crystal & space group & case & lab value & theory & remark & maximum zone-center phonon frequency (no LO-TO splitting) [cm⁻¹] \\
\hline
Ni$_{2}$PAs & P-6m2 & - & - & DFT-PBEsol & without LO-TO splitting & 313 \\
InGa$_{3}$N$_{3}$Sb & Pmm2 & - & - & GFN1-xTB (tight binding) & without LO-TO splitting & 496 \\
AuInO$_{2}$ & R-3m & - & - & DFT-PBEsol & without LO-TO splitting & 625 \\
ordered In$_{0.25}$Ga$_{0.25}$Al$_{0.5}$Sb & No. 25 & at 1 GPa & - & DFT-PBEsol & without LO-TO splitting & 322 \\
RbLuSe2 & R-3m & +1.5% uniaxial strain along [0001] & - & DFT-PBE & without LO-TO splitting & 168 \\
V$_{2}$Ni & Fm-3m & pressurized to 3 GPa & - & PET-OMat-S (machine-learned potential) & without LO-TO splitting & 236 \\
TaWC$_{2}$ & P4/mmm & - & - & DFT-r2SCAN & without LO-TO splitting & 604 \\
layered hexagonal aluminium nitride & - & (10-10) plane strained biaxially by -1.5% & AlN (F-43m): highest zone-centre phonon 646 cm⁻¹ (film, infrared spectroscopic ellipsometry) & DFT-PBE & without LO-TO splitting & 684 \\
Heusler MnCo$_{2}$Si & Fm-3m & - & - & DFT-PBEsol & without LO-TO splitting & 327 \\
NaLiFe$_{2}$F$_{6}$ & Amm2 & - & - & SevenNet-l3i5 (machine-learned potential) & doubtful: it relaxed to a cell whose proportions differ from the given one's by over 8%; without LO-TO splitting & 379 \\
tin(IV) oxide & P6$_{3}$mc & - & SnO2 (rutile, P42/mnm): highest zone-centre phonon 779.5 cm⁻¹ (powder, 80 K, Raman spectroscopy) & PBE+D3(BJ) & without LO-TO splitting & 538 \\
ZrTi$_{2}$PdSi$_{4}$ & Pmmm & - & - & PET-OMat-S (machine-learned potential) & without LO-TO splitting & 375 \\
CdSrNF & R3m & - & - & SevenNet-0 (machine-learned potential) & doubtful: it relaxed to a cell whose proportions differ from the given one's by over 8%; without LO-TO splitting & 351 \\
ScAlO3 & R3c & +3% biaxial strain in the (0001) plane, other dimensions held & - & rigid-ion Morse (force field) & without LO-TO splitting & 772 \\
Mg$_{2}$HfTiO$_{6}$ & Pmm2 & - & - & DFT-PBE & without LO-TO splitting & 818 \\
Ge$_{3}$Si$_{3}$N$_{8}$ & R3 & - & - & PET-MAD-S 1.6 (machine-learned potential) & without LO-TO splitting & 918 \\
ZrNbCN & P4/mmm & - & - & DFT-PBE & without LO-TO splitting & 573 \\
WMoS$_{4}$ & - & 2D slab & - & GFN1-xTB (tight binding) & without LO-TO splitting & 433 \\
In$_{3}$GaS$_{4}$ & I-42m & - & - & PET-MAD-S 1.6 (machine-learned potential) & without LO-TO splitting & 357 \\
Pb2HfZrO6 & Pmm2 & - & - & MACE-MPA-0 (machine-learned potential) & without LO-TO splitting & 691 \\
cadmium dichloride & P6$_{3}$mc & keeping the CdBr$_{2}$ lattice & - & PBE+D3(BJ) & without LO-TO splitting & 210 \\
BaSiN2 & R3m & on the lattice of PbSiN2 & - & PBE+D3(BJ) & without LO-TO splitting & 1003 \\
AgBeP & P4/nmm & - & - & DFT-PBE & without LO-TO splitting & 542 \\
Ba2SbTaO6 & P4/mmm & - & - & MACE-MPA-0 (machine-learned potential) & without LO-TO splitting & 654 \\